orthorhombic ordered Sn0.125Ge0.875 (Pmm2, No. 25), neutral Sn_Ge defect (site 1 of 7), cell size N_atoms = 32 by DFT-HSE06 (remark: doubtful: the step to a band edge, which was taken from another method's bands, may not hold here) -> calculated energy separation between the highest filled and lowest empty states 0.000 eV
WMnAs (P4/nmm) by DFT (LDA) -> electronic DOS in a window of about ±0.2 eV centered on the Fermi energy 0.964 states/eV per atom
hexagonal MoSSe (P6_3mc, No. 186), two-dimensional structure, 3 layers thick by HSE06@PBE (remark: doubtful) -> electron affinity (EA) 3.2 eV
chalcopyrite CuGaTe2 (I-42d), (110) surface, 4.2 Å film by DFT-r2SCAN -> electron affinity (EA) 3.7 eV
WC-type NbN, (11-20)-oriented surface, 7.4 Å thick film by DFT-PBE -> specific surface energy 2.9 J m-2
hexagonal TaMoSe4 (P-6m2, No. 187) by r²SCAN+rVV10 -> electronic DOS in a window of about ±0.4 eV centered on the Fermi energy 0.348 states/eV per atom
Na6AuAgO4 (Cmmm) by DFT-PBE (remark: doubtful) -> electron effective mass 0.98 m0
BaAg2Se2 (I4/mmm), neutral H interstitial, 25-atom cell, from the pure elements by DFT-PBE -> formation enthalpy 1.4 eV
LiSbO3 (R-3) by DFT-PBE -> V/N 12 Å3/atom [expt.: LiSbO3 (Pnna): volume = 10.78 Å³/atom (diffraction)]
rhombohedral CuCrS2 (R3m, No. 160) by DFT-r2SCAN -> V/N 16 Å3/atom [expt.: volume = 16.20 Å³/atom (4 K, diffraction)]
trigonal Hf4TaS6Te4 (P-3m1, No. 164), neutral Te_i defect, cell size N_atoms = 45 by r²SCAN+D3(BJ) -> max. displacement of host atoms 0.627 angstrom
alpha-cristobalite SiO2 (P41212) by DFT (LDA) -> V/N 13 Å3/atom [expt.: volume = 14.27 Å³/atom (diffraction)]